At the PBEsol level, K2SI3Br3 (Fmm2) shows a softest optical mode frequency at q = 0 (negative if unstable) of -30.77 cm-1.
At the PBEsol level, monoclinic MgP2O6 (C2/m, no. 12) shows a softest optical mode frequency at q = 0 (negative if unstable) of -220.2 cm-1, a photon energy at which the absorption coefficient reaches 10 μm⁻¹ of 6.598 eV, a R at 589 nm of 7.268 %, an index of refraction at 589 nm of 1.738, a 589 nm extinction coefficient of 0.000 and an index of refraction at 193 nm of 2.069. Measurements on MgP2O6 (amorphous) find a refractive index of 1.4974 (at 546.1 nm).
At the r2SCAN+D4 level, trigonal Mg2CdZnO4 (P3m1, no. 156) shows a softest optical mode frequency at q = 0 (negative if unstable) of 49.25 cm-1.
At the PET-OMAD-S (machine-learned potential) level, tetragonal KLiZnTe2 (I-4m2, no. 119) shows a softest optical mode frequency at q = 0 (negative if unstable) of 70.05 cm-1.
At the r2SCAN level, cubic SrTiO3 (+2.4% equibiaxial strain in (111)) shows a softest optical mode frequency at q = 0 (negative if unstable) of -180.8 cm-1, a direction-averaged optical dielectric constant of 5.713 and a n_avg (long-wavelength limit, mean over directions) of 2.390. In experiments on unstrained SrTiO3 (Pm-3m), the electronic permittivity is 6.2 (square of refractive index) and the refractive index is 2.4254 (at 560 nm, 293 K).
At the r2SCAN+D3(BJ) level, triclinic C28H24N2O4S4 (P-1, no. 2) (pressurized to 1 GPa) shows a softest optical mode frequency at q = 0 (negative if unstable) of 50.92 cm-1.
According to SevenNet-l3i5 (machine-learned potential), tetragonal LaY3Ag2 (P4/mmm, no. 123) has a softest optical mode frequency at q = 0 (negative if unstable) of 42.67 cm-1.
At the SevenNet-0 (machine-learned potential) level, a 2D sheet of SnSe shows a softest optical mode frequency at q = 0 (negative if unstable) of 16.88 cm-1.
At the MACE-MPA-0 (machine-learned potential) level, hexagonal TaVIr6 (P-6m2, no. 187) shows a softest optical mode frequency at q = 0 (negative if unstable) of 83.16 cm-1.
At the SevenNet-0 (machine-learned potential) level, rhombohedral BaMg2As2O8 (R-3, no. 148) shows a softest optical mode frequency at q = 0 (negative if unstable) of 63.85 cm-1.
At the MACE-MPA-0 (machine-learned potential) level, tetragonal Ni6CoSi7 (P4/mmm, no. 123) shows a softest optical mode frequency at q = 0 (negative if unstable) of 37.18 cm-1.
According to MEAM (force field), tetragonal MoPd7 (I4/mmm, no. 139) has a softest optical mode frequency at q = 0 (negative if unstable) of 94.19 cm-1.
According to optB88-vdW, half-Heusler YNiBi (-2% equibiaxial strain in (001)) has a softest optical mode frequency at q = 0 (negative if unstable) of 144.3 cm-1.
At the PBEsol level, orthorhombic V11Fe (Immm, no. 71) shows a softest optical mode frequency at q = 0 (negative if unstable) of 145.2 cm-1.
According to PET-MAD-S 1.6+D3(BJ) (machine-learned potential), monoclinic Sb2Ga2SSe5 (Cm, no. 8) has a softest optical mode frequency at q = 0 (negative if unstable) of 23.78 cm-1.
According to PBEsol, monoclinic CsSbH (C2/m, no. 12) has a softest optical mode frequency at q = 0 (negative if unstable) of 35.42 cm-1.
At the EAM (force field) level, rhombohedral Co2Pt2Cu3 (R3m, no. 160) shows a softest optical mode frequency at q = 0 (negative if unstable) of 35.88 cm-1.
According to PET-OMat-S (machine-learned potential), tetragonal HgSnBi2 (P4/mmm, no. 123) has a softest optical mode frequency at q = 0 (negative if unstable) of 33.69 cm-1.
At the MACE-MPA-0 (machine-learned potential) level, orthorhombic Hf2Zr4RuSn2 (Amm2, no. 38) (remark: doubtful: it relaxed to a cell whose proportions differ from the given one's by over 8%) shows a softest optical mode frequency at q = 0 (negative if unstable) of 66.70 cm-1.
According to HSE06+D3(BJ), C3F6 (P-1) (at 4 GPa) has a softest optical mode frequency at q = 0 (negative if unstable) of 55.07 cm-1.
At the MACE-MPA-0 (machine-learned potential) level, tetragonal MnAu4Cd3 (I4/mmm, no. 139) shows a softest optical mode frequency at q = 0 (negative if unstable) of 28.82 cm-1.
At the r2SCAN level, tetragonal Hg2BeSTe2 (I-4m2, no. 119) shows a softest optical mode frequency at q = 0 (negative if unstable) of 20.33 cm-1.
At the PBEsol level, RbCN (Pmmn) shows a softest optical mode frequency at q = 0 (negative if unstable) of 38.23 cm-1, a direction-averaged optical dielectric constant of 2.116 and a n_avg (long-wavelength limit, mean over directions) of 1.455.
At the PBEsol level, orthorhombic Sb2O2Se (Immm, no. 71) shows a softest optical mode frequency at q = 0 (negative if unstable) of -122.4 cm-1, a R at 589 nm of 44.86 %, an index of refraction at 589 nm of 4.452, a 589 nm extinction coefficient of 1.603, an index of refraction at 193 nm of 1.672 and a 193 nm extinction coefficient of 1.263.